Calculated properties

RbPaSe₃ [Pnma] | r²SCAN | density: 5.60 g/cm³ | cohesive energy: 4.56 eV/atom
BaMg(CO₃)₂ [R3̄c] | HSE | computed least direct gap: 6.26 eV
ZnAl₂Te₄ [Fd3̄m] | HSE06+D3 | computed least direct gap: 1.41 eV | density: 5.73 g/cm³ | energy above competing phases: 25 meV/atom [observed: ZnAl2Te4 (defect chalcopyrite (uncertain), I-4): density 4.95 g/cm³]
Eu4MnS5 [I4/m] | GGA-PBE | magnetic moment: 2.3 μB/atom
K₃PbF₇ [Cm] | r²SCAN | magnetic moment: 0.0 μB/atom
Th2CN [R-3m] | r²SCAN | volume: 18 Å³/atom
MnCuSb₂ [P3̄m1] | r²SCAN | density: 7.43 g/cm³ | energy above competing phases: 45 meV/atom | cohesive energy: 3.13 eV/atom | states at Fermi level: 0.40 per eV per atom
Rb₂MoO₄ [C2/m] | r²SCAN | magnetic moment: 0.0 μB/atom
Li₂FeO₂ [R3̄m] | r²SCAN | magnetic moment: 0.0 μB/atom
FeOF [Pmn2₁], transition: Néel | r2SCAN+U fit to orders | Curie-Weiss temperature by the fit to orders: -1204 K
1T-SnSe2 [P-3m1] | optB86b-vdW | exfoliation energy: 21.2 meV/Å²
Li₅CuTe₃ [Imm2] | r²SCAN | density: 4.05 g/cm³ | energy above competing phases: 37 meV/atom | cohesive energy: 3.04 eV/atom
Na2MgC4 [P42/nmc] | GGA-PBEsol | formation energy: 0.3 eV/atom
Li4AgSbS4 [P21/m] | HSE | computed band gap: 0.7 eV
RbAgBr3 [P21/c] | HSE | computed least direct gap: 1.21 eV
Li₂SiO₃ [Cmc2₁] | PBE0 | computed least direct gap: 8.24 eV | density: 2.54 g/cm³ | energy above competing phases: -38 meV/atom [observed: density 2.48 g/cm³]
GdAu3 [Fm-3m] | GGA-PBE | formation energy: -0.7 eV/atom
Sr₃Au₈Sn₃ [C2/m] | r²SCAN | density: 11.02 g/cm³ | cohesive energy: 3.63 eV/atom | states at Fermi level: 0.35 per eV per atom
rhombohedral GeTe | rev-vdW-DF2 | volume: 28 Å³/atom [observed: GeTe (Fm-3m): volume 26.81 Å³/atom (diffraction)]
Rb₃TiCl₂F₄ [P4/mmm] | r2SCAN+U | computed band gap: 2.1 eV
Cs₂NpO₄ [I4/mmm] | r²SCAN | volume: 20 Å³/atom
KNiCoF₆ [Pmmm] | a learned potential, which relaxed it where DFT didn't | volume, as a learned potential alone relaxes it: 13.23 Å³ per atom | formation energy, as a learned potential alone relaxes it: -2.374 eV per atom | energy above rivals, as a learned potential alone relaxes it: 50 meV per atom
Fe4BeP [I422] | r²SCAN | magnetic moment: 1.5 μB/atom
CuMgMn₄Ge₂O₁₂ [P1] | r²SCAN | formation energy: -1.9 eV/atom
VMnRh2 [Fm-3m] | r²SCAN | volume: 14 Å³/atom
BeZr₂N₃F [P2₁] | r²SCAN | formation energy: -2.0 eV/atom
RbPb₂Br₅ [I4/mcm] | r²SCAN | magnetic moment: 0.0 μB/atom
NaVF3 [R-3] | r2SCAN+U | volume: 13 Å³/atom
Ge₃TeCl₄ [C2] | rev-vdW-DF2 | magnetic moment: 0.0 μB/atom
Na3As [P63cm] | HSEsol | formation energy: -0.5 eV/atom [observed: formation enthalpy -200 kJ/mol (powder, experimental enthalpy quoted from thermochemical tables)]
GdNb₂Mo₂H₅ [I4/mmm] | r²SCAN | largest atomic moment: 6.92 μB | magnetisation: 0.79 T | size of the spin polarisation at Fermi level: 18 % | lead of parallel spins over the best other order: 3 meV per magnetic atom
CsPSO6 [P21/m] | r2SCAN+rVV10 | magnetic moment: 0.0 μB/atom